{"formula": "lead cadmium iodide Pb2CdI6", "sg": "P-31m", "case": "under biaxial strain of -0.75% in the (0001) plane", "xc": "HSE06+D3", "cell length a [Å]": 7.769, "cell length c [Å]": 7.199, "crystal density [g cm⁻³]": 5.684, "average nearest-neighbor distance [Å]": 3.067, "shortest Pb–X distance (X in the first shell) [Å]": 3.224, "longest center-to-vertex distance in the Pb coordination polyhedron [Å]": 3.224}
{"formula": "cadmium mercury zinc sulfide CdHgZn2S4", "sg": "R3m", "xc": "HSE06", "cell length a [Å]": 3.994, "cell length c [Å]": 39.53, "crystal density [g cm⁻³]": 5.217, "average nearest-neighbor distance [Å]": 2.415, "shortest Hg–X distance (X in the first shell) [Å]": 2.521, "longest center-to-vertex distance in the Hg coordination polyhedron [Å]": 2.525}
{"formula": "titanium aluminum carbide Ti2AlC", "sg": "R-3m", "xc": "r²SCAN", "cell length a [Å]": 3.056, "cell length c [Å]": 20.66, "crystal density [g cm⁻³]": 4.017, "average nearest-neighbor distance [Å]": 2.302, "expt.": "Ti2AlC (211 MAX phase, P63/mmc): density = 4.1 g/cm³"}
{"formula": "TiSn2S2Se4", "sg": "C2/m", "xc": "r2SCAN+D3(BJ)", "cell length a [Å]": 13.66, "length of lattice vector b [Å]": 3.678, "cell length c [Å]": 8.939, "crystal density [g cm⁻³]": 5.108, "average nearest-neighbor distance [Å]": 2.579, "β (conventional cell) [degrees]": 105.7}
{"formula": "Ti2Pt2GeSi", "sg": "R3m", "case": "[0001] axis strained uniaxially by -0.75%", "xc": "r²SCAN", "cell length a [Å]": 4.186, "cell length c [Å]": 20.33, "crystal density [g cm⁻³]": 9.471, "average nearest-neighbor distance [Å]": 2.530, "shortest Si–X distance (X in the first shell) [Å]": 2.509, "longest center-to-vertex distance in the Si coordination polyhedron [Å]": 2.546}
{"formula": "K2MoO2S2", "sg": "C2/c", "xc": "HSE06", "cell length a [Å]": 11.57, "length of lattice vector b [Å]": 7.077, "cell length c [Å]": 10.09, "crystal density [g cm⁻³]": 2.620, "average nearest-neighbor distance [Å]": 2.171, "β (conventional cell) [degrees]": 124.0}
{"formula": "intermetallic Ta8Al", "sg": "I4/mmm", "xc": "r²SCAN", "cell length a [Å]": 9.680, "cell length c [Å]": 3.426, "crystal density [g cm⁻³]": 15.25, "average nearest-neighbor distance [Å]": 2.839, "shortest Al–X distance (X in the first shell) [Å]": 2.839, "longest center-to-vertex distance in the Al coordination polyhedron [Å]": 2.839}
{"formula": "platinum fluoride PtF3", "sg": "R-3c", "xc": "r²SCAN", "remark": "doubtful", "cell length a [Å]": 5.078, "cell length c [Å]": 14.73}
{"formula": "indium gallium aluminum antimonide InGa4AlSb6", "sg": "P3m1", "xc": "r²SCAN", "cell length a [Å]": 4.392, "cell length c [Å]": 21.53, "crystal density [g cm⁻³]": 5.316, "average nearest-neighbor distance [Å]": 2.669, "shortest Sb–X distance (X in the first shell) [Å]": 2.646, "longest center-to-vertex distance in the Sb coordination polyhedron [Å]": 2.825}
{"formula": "barium indium oxide Ba2In2O5", "sg": "Ima2", "case": "under biaxial strain of -1% in the (001) plane", "xc": "r²SCAN", "cell length a [Å]": 16.54, "length of lattice vector b [Å]": 6.074, "cell length c [Å]": 6.034, "crystal density [g cm⁻³]": 6.402, "average nearest-neighbor distance [Å]": 2.208, "shortest In–X distance (X in the first shell) [Å]": 2.031, "expt.": "Ba2In2O5 (Ima2): a = 16.754, b = 6.105, c = 5.973 Å (diffraction, on the paper's own axes)"}
{"formula": "rubidium actinium telluride RbAcTe2", "sg": "P63/mmc", "xc": "r²SCAN", "cell length a [Å]": 4.866, "cell length c [Å]": 17.20, "crystal density [g cm⁻³]": 5.344, "average nearest-neighbor distance [Å]": 3.452}
{"formula": "Ga2SbSe4", "sg": "I4/m", "xc": "r²SCAN", "cell length a [Å]": 7.691, "cell length c [Å]": 6.358, "crystal density [g cm⁻³]": 5.096, "average nearest-neighbor distance [Å]": 2.497, "average distance between Se and its 2 nearest neighbours [Å]": 2.430}
{"formula": "L10 MnPd", "sg": "P4/mmm", "case": "under biaxial strain of +0.5% in the (001) plane", "xc": "r²SCAN", "cell length a [Å]": 2.906, "cell length c [Å]": 3.534, "crystal density [g cm⁻³]": 8.977, "average nearest-neighbor distance [Å]": 2.710, "shortest Pd–X distance (X in the first shell) [Å]": 2.710, "longest center-to-vertex distance in the Pd coordination polyhedron [Å]": 2.906, "expt.": "unstrained MnPd (P4/mmm): a = 2.877, c = 3.585 Å (diffraction)"}
{"formula": "AlBN2", "sg": "Cm", "case": "under biaxial strain of +1.5% in the (001) plane", "xc": "r2SCAN+rVV10", "cell length a [Å]": 5.718, "length of lattice vector b [Å]": 2.751, "cell length c [Å]": 4.795, "crystal density [g cm⁻³]": 2.982, "average nearest-neighbor distance [Å]": 1.591, "shortest N–X distance (X in the first shell) [Å]": 1.496}
{"formula": "Bi2Si2O7", "sg": "C2/m", "case": "pressure: 12 GPa", "xc": "r²SCAN", "cell length a [Å]": 6.955, "length of lattice vector b [Å]": 7.994, "cell length c [Å]": 4.765, "crystal density [g cm⁻³]": 7.408, "average nearest-neighbor distance [Å]": 1.727}
{"formula": "CsHF", "sg": "C2/m", "case": "pressure: 3 GPa", "xc": "r²SCAN", "cell length a [Å]": 5.644, "length of lattice vector b [Å]": 5.644, "cell length c [Å]": 7.757, "crystal density [g cm⁻³]": 4.396, "average nearest-neighbor distance [Å]": 1.879, "ΔV/V_0 [%]": -18.25}
{"formula": "scandium sulfide Sc2S3", "sg": "C2/c", "xc": "r²SCAN", "cell length a [Å]": 6.488, "length of lattice vector b [Å]": 10.98, "cell length c [Å]": 6.367, "crystal density [g cm⁻³]": 2.899, "average nearest-neighbor distance [Å]": 2.544, "β (conventional cell) [degrees]": 109.9, "expt.": "Sc2S3 (Fddd): density = 2.89 g/cm³ (pycnometer)"}
{"formula": "intermetallic MoFe4", "sg": "Fmmm", "xc": "r²SCAN", "remark": "doubtful", "cell length a [Å]": 4.108, "length of lattice vector b [Å]": 4.109, "cell length c [Å]": 14.67, "crystal density [g cm⁻³]": 8.564, "average nearest-neighbor distance [Å]": 2.501, "average distance between Mo and its 14 nearest neighbours [Å]": 2.730}
{"formula": "Zn6S2TeSe3", "sg": "P1", "xc": "r²SCAN", "cell length a [Å]": 6.909, "length of lattice vector b [Å]": 6.917, "cell length c [Å]": 6.917, "crystal density [g cm⁻³]": 5.048, "average nearest-neighbor distance [Å]": 2.393, "shortest Te–X distance (X in the first shell) [Å]": 2.592}
{"formula": "scandium aluminum nitride Sc2AlN3", "sg": "I4/mmm", "case": "[001] axis strained uniaxially by +0.75%", "xc": "HSE06", "cell length a [Å]": 3.104, "cell length c [Å]": 13.09, "crystal density [g cm⁻³]": 4.184, "average nearest-neighbor distance [Å]": 2.098, "shortest Al–X distance (X in the first shell) [Å]": 2.079, "longest center-to-vertex distance in the Al coordination polyhedron [Å]": 2.195}
{"formula": "Sr2GeO4", "sg": "I4/mmm", "xc": "r²SCAN", "cell length a [Å]": 3.840, "cell length c [Å]": 12.38, "crystal density [g cm⁻³]": 5.674, "average nearest-neighbor distance [Å]": 2.078, "shortest Ge–X distance (X in the first shell) [Å]": 1.902, "longest center-to-vertex distance in the Ge coordination polyhedron [Å]": 1.920}
{"formula": "Mo3S2Se3Te", "sg": "Cm", "xc": "r2SCAN+D3(BJ)", "cell length a [Å]": 17.08, "length of lattice vector b [Å]": 3.297, "cell length c [Å]": 6.790, "crystal density [g cm⁻³]": 6.475, "average nearest-neighbor distance [Å]": 2.478, "β (conventional cell) [degrees]": 106.1}
{"formula": "Zr2RuSi2", "sg": "P4/mbm", "xc": "r²SCAN", "cell length a [Å]": 6.334, "cell length c [Å]": 4.150, "crystal density [g cm⁻³]": 6.776, "average nearest-neighbor distance [Å]": 2.540}
{"formula": "intermetallic WPd3", "sg": "I4/mmm", "xc": "r²SCAN", "cell length a [Å]": 3.848, "cell length c [Å]": 7.980, "crystal density [g cm⁻³]": 14.14, "average nearest-neighbor distance [Å]": 2.721, "shortest Pd–X distance (X in the first shell) [Å]": 2.721, "longest center-to-vertex distance in the Pd coordination polyhedron [Å]": 2.772}